Simulation summary

AlCuMg2Te4 (space group I-42m, No. 121)
functional: PET-OMat-S (machine-learned potential)
average volume per atom: 31.1 Å³/atom

Au2SiTe3 (space group Cm, No. 8)
functional: SevenNet-0 (machine-learned potential)
average volume per atom: 30.2 Å³/atom

Hf2La2O5Se2 (space group I4/mmm, No. 139), -0.75% isotropic strain within the (001) plane
functional: r2SCAN
average volume per atom: 18.3 Å³/atom

ZnCa (space group Pm-3m, No. 221)
functional: PET-OMat-S (machine-learned potential)
average volume per atom: 25.1 Å³/atom

VPdTe4 (space group Cm)
functional: r²SCAN+rVV10
average volume per atom: 25.8 Å³/atom

BiInAgNi3 (space group P-6m2, No. 187)
functional: LDA
average volume per atom: 15.4 Å³/atom

SnNb3C (space group Cmcm, No. 63), +3% isotropic strain within the (100) plane
functional: PBEsol
average volume per atom: 16.3 Å³/atom

Pt8VNb3 (space group Immm, No. 71)
functional: r2SCAN
average volume per atom: 15.9 Å³/atom

MgTiFe4 (space group F-43m)
functional: SevenNet-0 (machine-learned potential)
average volume per atom: 12.9 Å³/atom

AlLaCl6 (space group C2, No. 5)
functional: HSE06+D3
average volume per atom: 29.2 Å³/atom

dinickel germanide (space group P63/mmc, No. 194), +0.8% uniaxial deformation along [11-20]
functional: r2SCAN
average volume per atom: 11.5 Å³/atom

CsVF6 (space group F-43m)
functional: optPBE-vdW
average volume per atom: 22.2 Å³/atom

Sn3Ni2Au (space group P63/mmc, No. 194)
functional: PBEsol
average volume per atom: 18.4 Å³/atom

inverse perovskite SnSr3O, -2% isotropic strain within the (001) plane
functional: r2SCAN
average volume per atom: 26.6 Å³/atom

AlCoNbLi (space group F-43m, No. 216), -2.4% uniaxial deformation along [110]
functional: PET-OMat-S (machine-learned potential)
average volume per atom: 13.1 Å³/atom

Zn3CdMg3O7 (space group R3m, No. 160), +1.2% isotropic strain within the (0001) plane
functional: MACE-MPA-0 (machine-learned potential)
average volume per atom: 13.1 Å³/atom

Ga2In2Au7 (space group C2/m, No. 12), -0.5% isotropic strain within the (001) plane
functional: PET-OMAD-S (machine-learned potential)
average volume per atom: 19.2 Å³/atom

orthorhombic strontium zirconium trioxide (space group Pnma, No. 62)
functional: CAM-B3LYP
average volume per atom: 13.9 Å³/atom
measured: volume 13.79 Å³/atom (diffraction)

C40 tantalum disilicide (space group P6422, No. 181), +1% uniaxial deformation along [11-20]
functional: AM05
average volume per atom: 14.3 Å³/atom
measured: unstrained TaSi2 (P6422): volume 14.47 Å³/atom (diffraction)

BiAuRb2Cs3Sb (space group R3m, No. 160)
functional: HSE06
average volume per atom: 45.2 Å³/atom

CHI3 (space group P63, No. 173), pressurized to 3 GPa
functional: rVV10
average volume per atom: 24.9 Å³/atom

ordered Hf0.5Ti0.5As0.5Sb0.5 (space group P63mc, No. 186)
functional: OFR2
average volume per atom: 20.6 Å³/atom

zinc metasilicate (space group R32, No. 155), -0.5% isotropic strain within the (0001) plane
functional: SevenNet-l3i5 (machine-learned potential)
average volume per atom: 9.1 Å³/atom
measured: unstrained ZnSiO3 (C2/c): volume 11.05 Å³/atom (diffraction)

ZrAl2BaO6 (space group R32, No. 155)
functional: SevenNet-l3i5+D3(BJ) (machine-learned potential)
average volume per atom: 10.9 Å³/atom

NiSeS (space group P213)
functional: PET-OMat-S (machine-learned potential)
average volume per atom: 16.1 Å³/atom

FeCuLuBaO5 (space group P4mm, No. 99), -0.75% uniaxial deformation along [110]
functional: MACE-MPA-0 (machine-learned potential)
remark: not the ground state
average volume per atom: 13.4 Å³/atom
measured: unstrained FeCuLuBaO5 (P4mm): volume 12.58 Å³/atom (diffraction)

ordered In0.8Ga0.2P0.6As0.4 (space group Imm2, No. 44), +1% isotropic strain within the (001) plane
functional: PET-OMat-S (machine-learned potential)
average volume per atom: 26.6 Å³/atom

GaTiBr6 (space group R-3, No. 148)
functional: LDA
average volume per atom: 24.7 Å³/atom

Sn3NiMn2 (space group Cmmm, No. 65)
functional: r2SCAN
average volume per atom: 19.5 Å³/atom

rock-salt scandium monoselenide, -1.5% isotropic strain within the (111) plane
functional: r2SCAN
average volume per atom: 20.2 Å³/atom
measured: unstrained ScSe (Fm-3m): volume 20.09 Å³/atom (diffraction)

wolfram (space group Fd-3m, No. 227)
functional: BEEF-vdW
average volume per atom: 16.9 Å³/atom
measured: W (Im-3m): volume 15.85 Å³/atom (diffraction)

InCuAuNi (space group F-43m, No. 216)
functional: PET-OMat-S (machine-learned potential)
average volume per atom: 15.2 Å³/atom